Simulation summary

compound, space group, method, remark, result, lab value
Mn₂SnAs₂, "P3̄m1, no. 164", r2SCAN+rVV10, -, largest atomic moment 4.00 μB; magnetisation 0.00 T; lead of parallel spins over the best other order -283 meV per magnetic atom, -
Ag₂MnZrS₄, "Pm, no. 6", r2SCAN+rVV10, -, largest atomic moment 4.20 μB; magnetisation 0.00 T; lead of parallel spins over the best other order -25 meV per magnetic atom, -
Fe₃Rh₂Ga, "P3̄m1, no. 164", DFT (PBE), -, largest atomic moment 2.97 μB; magnetisation 1.37 T; size of the spin polarisation at Fermi level 2 %; lead of parallel spins over the best other order 40 meV per magnetic atom, -
CrNbN, "P4/nmm, no. 129", r2SCAN+rVV10, -, largest atomic moment 1.26 μB; magnetisation 0.00 T; size of the spin polarisation at Fermi level 0.0 %; lead of parallel spins over the best other order -42 meV per magnetic atom, -
MnAgSb, "P4/nmm, no. 129", DFT (r2SCAN), -, largest atomic moment 4.18 μB; magnetisation 0.00 T; lead of parallel spins over the best other order -269.1 meV per magnetic atom, -
Lu₂Fe₂Ge₂C, "C2/m, no. 12", DFT (r2SCAN), -, largest atomic moment 2.27 μB; magnetisation 0.00 T; size of the spin polarisation at Fermi level 0.0 %, -
BaCr2As2, I4/mmm, DFT (r2SCAN), -, largest atomic moment 3.17 μB; magnetisation 0.00 T; size of the spin polarisation at Fermi level 0.0 %; lead of parallel spins over the best other order -134 meV per magnetic atom, "ordered moment = 1.88 μB (ThCr2Si2 type tetragonal, for Cr, 2 K, powder neutron diffraction)"
Nb₂Ir₂SnSb, "P4̄m2, no. 115", DFT (r2SCAN), -, largest atomic moment 0.39 μB; magnetisation 0.09 T; size of the spin polarisation at Fermi level 82 %; lead of parallel spins over the best other order 12 meV per magnetic atom, -
YCo₂Ge₂, "I4/mmm, no. 139", DFT (r2SCAN), -, largest atomic moment 0.92 μB; magnetisation 0.00 T; size of the spin polarisation at Fermi level 0.0 %; lead of parallel spins over the best other order -30 meV per magnetic atom, -
Y₄BCF, "R3̄m, no. 166", DFT (PBEsol), the magnetic order is undecided, largest atomic moment 0.23 μB; magnetisation 0.00 T; size of the spin polarisation at Fermi level 0.0 %; lead of parallel spins over the best other order -4 meV per magnetic atom, -
Tc₄Fe₂GeSb, "R3̄m, no. 166", DFT (r2SCAN), -, largest atomic moment 2.89 μB; magnetisation 0.00 T; size of the spin polarisation at Fermi level 0.0 %; lead of parallel spins over the best other order -12 meV per magnetic atom, -
AgCu₅S₄, "P4̄, no. 81", DFT (r2SCAN), the magnetic order is undecided, largest atomic moment 0.14 μB; magnetisation 0.08 T; size of the spin polarisation at Fermi level 33 %; lead of parallel spins over the best other order 1.2 meV per magnetic atom, -
ilmenite-type NiMnO₃, "R3̄, no. 148", r2SCAN+U, -, largest atomic moment 2.57 μB; magnetisation 0.25 T; lead of parallel spins over the best other order -62 meV per magnetic atom, "ordered moment = 2.2 μB (for Mn, neutron diffraction), saturation magnetisation = 0.126 T (ilmenite, 298 K)"
LaCrF6, R-3, DFT (r2SCAN), the magnetic order is undecided, largest atomic moment 2.38 μB; magnetisation 0.37 T; lead of parallel spins over the best other order 0.0 meV per magnetic atom, -
ThFe2B6, Immm, DFT (r2SCAN), -, largest atomic moment 1.73 μB; magnetisation 0.47 T; size of the spin polarisation at Fermi level 7 %; lead of parallel spins over the best other order 17 meV per magnetic atom, -
ScMoZn₄, "F4̄3m, no. 216", DFT (r2SCAN), -, largest atomic moment 1.75 μB; magnetisation 0.32 T; size of the spin polarisation at Fermi level 66 %; lead of parallel spins over the best other order 5 meV per magnetic atom, -
FeAu₃, "P4/mmm, no. 123", DFT (r2SCAN), -, largest atomic moment 3.26 μB; magnetisation 0.00 T; size of the spin polarisation at Fermi level 0.0 %; lead of parallel spins over the best other order -67 meV per magnetic atom, "FeAu3 (alloy, Fm-3m): ordered moment = 3 μB (for Fe, SQUID magnetometry), saturation moment per atom = 0.725 μB"
YbAu2, I4/mmm, DFT (r2SCAN), -, largest atomic moment 0.34 μB; magnetisation 0.00 T; size of the spin polarisation at Fermi level 0.0 %; lead of parallel spins over the best other order -12 meV per magnetic atom, -
Li₂RhCu, "P6̄m2, no. 187", DFT (r2SCAN), the magnetic order is undecided, largest atomic moment 0.22 μB; magnetisation 0.04 T; size of the spin polarisation at Fermi level 12 %; lead of parallel spins over the best other order 0.0 meV per magnetic atom, -
GdMn₂H₆, "F4̄3m, no. 216", DFT (r2SCAN), -, largest atomic moment 6.89 μB; magnetisation 0.00 T; lead of parallel spins over the best other order -17 meV per magnetic atom, -
Pa5SiSb3, P63/mcm, r2SCAN+rVV10, the magnetic order is undecided, largest atomic moment 0.45 μB; magnetisation 0.07 T; size of the spin polarisation at Fermi level 13 %; lead of parallel spins over the best other order 2.3 meV per magnetic atom, -
Ca2MgNi3N3, Amm2, DFT (r2SCAN), the magnetic order is undecided, largest atomic moment 0.61 μB; magnetisation 0.08 T; size of the spin polarisation at Fermi level 9 %; lead of parallel spins over the best other order 0.4 meV per magnetic atom, -
Li₂CuFeF₆, "P1, no. 1", r2SCAN+U, -, largest atomic moment 3.48 μB; magnetisation 0.00 T; lead of parallel spins over the best other order -6 meV per magnetic atom, -
PuCr2B6, Immm, DFT (r2SCAN), -, largest atomic moment 4.31 μB; magnetisation 0.00 T; size of the spin polarisation at Fermi level 0.0 %; lead of parallel spins over the best other order -16 meV per magnetic atom, -
Co₂AsO₆, "P312, no. 149", DFT (r2SCAN), -, largest atomic moment 2.89 μB; magnetisation 0.70 T; size of the spin polarisation at Fermi level 100 %; lead of parallel spins over the best other order 5 meV per magnetic atom, -
BaCu₂Ge₂O₇, "Pnma, no. 62", DFT (r2SCAN), -, largest atomic moment 0.63 μB; magnetisation 0.00 T; lead of parallel spins over the best other order -54 meV per magnetic atom, -
NbN₂, "P6̄m2, no. 187", DFT (r2SCAN), -, largest atomic moment 0.35 μB; magnetisation 0.00 T; size of the spin polarisation at Fermi level 0.0 %; lead of parallel spins over the best other order -53 meV per magnetic atom, -
Fe₄AlB₄, "Immm, no. 71", DFT (r2SCAN), -, largest atomic moment 2.01 μB; magnetisation 1.03 T; size of the spin polarisation at Fermi level 40 %; lead of parallel spins over the best other order 34 meV per magnetic atom, -
DyRh2Sn, Fm-3m, DFT (r2SCAN), 4f moments left out, largest atomic moment 0.36 μB; magnetisation 0.12 T; size of the spin polarisation at Fermi level 17 %; lead of parallel spins over the best other order 11 meV per magnetic atom, -
CoTe₂, "Pnnm, no. 58", DFT (PBEsol), -, largest atomic moment 0.19 μB; magnetisation 0.04 T; size of the spin polarisation at Fermi level 6 %, -
BaAlSi, "P2₁3, no. 198", DFT (r2SCAN), -, largest atomic moment 0.07 μB; magnetisation 0.00 T; size of the spin polarisation at Fermi level 0.0 %; lead of parallel spins over the best other order -13 meV per magnetic atom, -
Pa₂SnH₄, "I4/mcm, no. 140", DFT (r2SCAN), -, largest atomic moment 0.73 μB; magnetisation 0.33 T; size of the spin polarisation at Fermi level 84 %; lead of parallel spins over the best other order 34 meV per magnetic atom, -